First-principles data

At the DFT-PBEsol level, NbRu3TaTi (space group #25) ((001) biaxial strain, ε = -2.25%) shows a D(E) averaged from about 0.4 eV below to about 0.4 eV above E_F of 0.719 states/eV per atom and a ⟨σ_∥⟩ (tension positive) of -8.405 GPa.

According to HSEsol, a 2D sheet of F8SnTi (ε_biax = -1% in plane) has a calculated lowest direct band-gap energy E_dir of 6.047 eV.

At the RPBE+D3 level, Cl6PbSi (space group #5) (remark: doubtful) shows an effective mass of electrons of 1.91 m0.

According to DFT-r2SCAN, MnO8Pb2Sn2 (space group #11) has a net spin moment of 0.00 Bohr magnetons per atom.

According to DFT-PBEsol, SnGe2SiO8 (space group Imm2) (-1.5% biaxial strain in the (100) plane) has an energy relative to the unstrained structure of 8.767 meV per atom and a ⟨σ_∥⟩ (tension positive) of -9.563 GPa.

According to DFT-PBE, YInAlN3 (space group P3m1) has a crystallographic density D_x of 6.231 g/cc, a ⟨d_NN⟩ of 2.257 Å, a lattice constant a of 3.265 Å, a c of 7.873 Å and an average In-site bond length (6 nearest neighbors) of 2.352 Å.

At the PW91+SOC level, GeSi3Sn2 (space group #44) (uniaxially strained by +3% along [010], zero transverse strain) shows a D(E) averaged from about 0.2 eV below to about 0.2 eV above E_F of 0.111 states/eV per atom.

At the DFT-PBEsol level, BaCuF4 (space group #36) (+2% uniaxial strain parallel to [100]) shows a lattice constant a of 4.433 Å, a lattice parameter b of 13.86 Å, a c of 5.526 Å, a crystallographic density D_x of 5.415 g/cc, a ⟨d_NN⟩ of 2.094 Å and a shortest bond length from Cu to its first coordination sphere of 1.911 Å. When BaCuF4 (Cmc21) is measured, a = 4.476, b = 13.972, c = 5.551 Å (diffraction, on the paper's own axes).

According to PET-MAD-S 1.6+D3(BJ) (machine-learned potential), In4S2SeTe (space group #156) ((0001) biaxial strain, ε = +0.5%) has an energy relative to the unstrained structure of 0.357 meV per atom and a ⟨σ_∥⟩ (tension positive) of 0.393 GPa.

At the HSE06@PBE level, Br3Cl3Cs2Pb2 (space group #115) shows a calculated E_gap of 2.22 eV. In experiments on CsPbBr1.5Cl1.5 (alloy, Pnma), the band gap is 2.6 eV (diffuse reflectance).

According to PW91, CaCu2O4Sr (space group #123) ((001) biaxial strain, ε = +1%) has a calculated E_gap of 0.00 eV.

According to DFT (LDA), AlInSb2 (space group #26) has an average volume per atom of 31.2 Å^3/atom.

At the DFT-PBE level, NV (space group #129) shows an average volume per atom of 8.7 Å^3/atom. Experimentally, NV (Fm-3m) has a volume of 8.77 Å³/atom (diffraction).

According to PBE+U, Ba3CrO5 (space group #140) has a net spin moment of 0.00 Bohr magnetons per atom.

At the DFT-PBEsol level, Ge6SSe3Te2 (space group Cm) shows an average volume per atom of 23.0 Å^3/atom.

At the DFT-PBE level, B2 AlRu (space group #221) (under an applied pressure of 3 GPa) shows an average volume per atom of 13.4 Å^3/atom. Measurements on AlRu (Pm-3m) at ambient pressure find a volume of 13.39 Å³/atom (diffraction).

According to DFT-PBE, La10Ge3Si3 (space group P-62m) has a crystallographic density D_x of 5.805 g/cc, a ⟨d_NN⟩ of 3.127 Å, a lattice constant a of 8.997 Å, a c of 6.902 Å and a mean first-shell distance ⟨R⟩ for the La site of 3.444 Å.

According to DFT-PBEsol, a 2D sheet of Mo3O12W (+2% in-plane uniaxial strain perpendicular to the shortest lattice vector) (remark: doubtful: the gap is so narrow that the bands may be crossed or inverted) has a calculated lowest direct band-gap energy E_dir of 0.954 eV.

According to DFT-PBEsol, PPb2ScSe6 (space group #225) (lattice parameters set to ScPb2PS6 values) has a ⟨d_NN⟩ of 2.485 Å and an average Se-site bond length (2 nearest neighbors) of 2.339 Å.

According to r2SCAN+rVV10, NbS4W (space group #187) has a D(E) averaged from about 0.2 eV below to about 0.2 eV above E_F of 0.412 states/eV per atom.

According to PET-OMat-S (machine-learned potential), ScInN2 (space group Pmmn) has a lowest q = 0 optical phonon frequency ν_opt (minus sign if imaginary) of 109.0 1/cm.

According to PET-OMAD-S (machine-learned potential), rutile GeO2 (-1.5% uniaxial strain parallel to [001]) has an energy relative to the unstrained structure of 2.817 meV per atom and a uniaxial normal stress (compression negative) of -6.409 GPa.

At the LAK level, IrMn (space group #123) (-3% uniaxial strain parallel to [110]) (remark: doubtful) shows a largest on-site spin moment of 3.210 Bohr magnetons.

According to DFT (LDA), PtS4Zr (space group #10) ((100) biaxial strain, ε = -1%) has an average volume per atom of 18.5 Å^3/atom.